Computed values

r2SCAN+rVV10 gives Nb3SeS3 [#8] a shear modulus G of 63 GPa and a Young's modulus E of 159 GPa.
HSE predicts that ScB3O6 [P63/m] has a calculated smallest valence-to-conduction band separation at the same k-point of 5.84 eV.
r2SCAN, against HSE06's band edges gives H_i in MgCdSi2As4 [#82] a donor ionisation energy (E_C − E_D) of 0.85 eV, a trap depth of the deepest defect level, relative to the nearest band edge of 0.85 eV, an energy of the defect's acceptor level (E_VBM = 0) of 1.03 eV and a formation energy of interstitial H⁺ with the Fermi level at the valence band maximum of 0.77 eV.
r²SCAN predicts that NaTi4Ta5C8Sb2 [R-3m] has an enthalpy of formation of -0.75 eV per atom.
GGA-PBEsol gives Na4Cu6ZnP16 [#217] a shear modulus G of 33 GPa and a Young's modulus E of 87 GPa.
r²SCAN gives ZnSn3O7 [#173] a ΔE vs. competing phases of 110 meV per atom.
r²SCAN predicts that ordered In0.5Ga0.5As(110) surface [#26] has an ionization potential of 5.12 eV.
r²SCAN gives IrCuB [#43] an enthalpy of formation of -0.21 eV per atom.
r²SCAN predicts that Fe2PdPt [#123] has a mass density of 12.43 g/cm3, a ΔE vs. competing phases of 2 meV per atom, an energy of cohesion of 5.01 eV per atom and a DOS(E_F) of 0.61 per eV per atom.
r²SCAN gives Cu2ZnSiTe4 [Pc] a mass density of 5.71 g/cm3, a ΔE vs. competing phases of 13 meV per atom and an energy of cohesion of 3.10 eV per atom. As measured, Cu2ZnSiTe4 (tetragonal) has a density of 5.795 g/cm³ (from X-ray cell).
HSEsol predicts that BaAg16In16Se16S15 [#3] has an enthalpy of formation of -0.53 eV per atom.
HSE predicts that GeSe (germanium selenide) [#31] has a calculated smallest valence-to-conduction band separation at the same k-point of 1.35 eV. In experiments on GeSe (Pnma), the smallest direct gap is 1.15 eV (single crystal, room-temperature absorption).
HSE gives Mg2ZnO3 [Cmcm] a magnetic moment of 0.00 μB/atom.
TDDFT on the F centre (PBE0, in an embedded cluster) predicts that Rb3LiMgCl6 [#167] has a mean F-center absorption energy (TDDFT) of 2.94 eV, a TD-DFT energy of the lowest component of the F-centre absorption band of 2.81 eV and a F-center band splitting (TDDFT) of 0.22 eV.
r2SCAN+rVV10 predicts that GaGe2Bi [#122] has a magnetic moment of 0.00 μB/atom.
HSEsol gives HfOS (hafnium oxysulfide) [#129] a calculated VBM–CBM gap of 1.80 eV.